Calculated properties

r²SCAN+rVV10 predicts that BaMnGe (P4/nmm) ((100) biaxial strain, ε = -2%) (remark: doubtful: this method may have relaxed the cell to another structure than the given one) has a V/N of 30.0 Å^3/atom. Measurements on unstrained BaMnGe (P4/nmm) find a volume of 26.93 Å³/atom (diffraction).
HSEsol gives RbI (P63/mmc) a V/N of 48.7 Å^3/atom. Experiment gives RbI (Fm-3m) a volume of 49.21 Å³/atom (diffraction).
r²SCAN+D3(BJ) predicts that NaCaP (F-43m) has a V/N of 25.2 Å^3/atom.
HSE06 gives Cs2SCl4IBr (I4mm) a V/N of 34.7 Å^3/atom.
r²SCAN gives Pb5Se3Te2 (C2/m) a V/N of 31.6 Å^3/atom.
optB88-vdW predicts that rock-salt SnTe has a V/N of 34.4 Å^3/atom. As measured, SnTe (Fm-3m) has a volume of 31.45 Å³/atom (diffraction).
PBEsol gives Ca4ScGa5O13 (I-4) (remark: doubtful: the cells may differ in a second way, such as a distortion that only some of them made, so their differences needn't come from the stated change) a V/N of 15.3 Å^3/atom.
MACE-MPA-0 (machine-learned potential) gives LaInSiGe (P3m1) a V/N of 24.5 Å^3/atom.
HSE12 predicts that Cd4Hg2Se4TeS (Cm) has a V/N of 29.3 Å^3/atom.
SevenNet-l3i5+D3(BJ) (machine-learned potential) predicts that KSr2O6I (R-3) has a V/N of 15.6 Å^3/atom.
WC gives Ba2ZnF6 (P-3m1) a V/N of 14.3 Å^3/atom.
rVV10 gives TiMoS3Te (P3m1) (under 4 GPa pressure) a V/N of 19.4 Å^3/atom.
SG4 predicts that Ti3Mo3C4N2 (P4mm) has a V/N of 9.8 Å^3/atom.
PBEsol predicts that Sn3S2Se (Cmcm) has a V/N of 24.6 Å^3/atom.
PBEsol predicts that Cd2Si2AsN3 (C2) has a V/N of 14.2 Å^3/atom.
PBEsol gives Cs2MgI3Cl (Immm) a V/N of 40.1 Å^3/atom.
r²SCAN+D3(BJ)-ATM gives Li2InAlSe2S2 (C2) a V/N of 22.3 Å^3/atom.
BLYP+D3 gives BaInP (P3m1) a V/N of 32.4 Å^3/atom.
r²SCAN predicts that Au2HgSnTeSe3 (Cm) has a V/N of 29.0 Å^3/atom.
GFN1-xTB (tight binding) predicts that SiSn (P-6m2) has a V/N of 27.2 Å^3/atom.
PET-MAD-S 1.6 (machine-learned potential) gives SrCaGa (P4/nmm) a V/N of 33.9 Å^3/atom.
r²SCAN+D3(BJ)-ATM predicts that ScPd4CuGa2 (P4/mmm) has a V/N of 14.7 Å^3/atom.
BEEF-vdW predicts that RhSn (P213) has a V/N of 17.9 Å^3/atom. When it is measured, the volume is 16.92 Å³/atom (diffraction).
r²SCAN gives La2Sc2Ge2N (I4/mmm) a V/N of 22.1 Å^3/atom.
HSE06 gives SrLa2Ga3 (P4/mmm) a V/N of 27.8 Å^3/atom.
HSE06 predicts that Sc3AuIn2 (P4/mmm) (remark: doubtful: it relaxed to a cell whose proportions differ from the given one's by over 8%) has a V/N of 21.6 Å^3/atom.
optB88-vdW gives NiPdAgIn (Pmmm) a V/N of 16.0 Å^3/atom.
r²SCAN gives FeAl (Imma) a V/N of 12.7 Å^3/atom. Experiment gives FeAl (Pm-3m) a volume of 12.32 Å³/atom (diffraction).
r²SCAN predicts that Cs2InSb (Amm2) has a V/N of 49.8 Å^3/atom.
r²SCAN predicts that CaMnF6 (R-3) (remark: doubtful: two programs disagree under PBEsol) has a V/N of 13.8 Å^3/atom.
PET-OMat-S (machine-learned potential) gives Cs3WO3F3 (R3) a V/N of 22.8 Å^3/atom.
PET-OMat-S (machine-learned potential) predicts that LiCu2Si (Fm-3m) has a V/N of 11.9 Å^3/atom. In experiments on it, the volume is 12.04 Å³/atom (diffraction).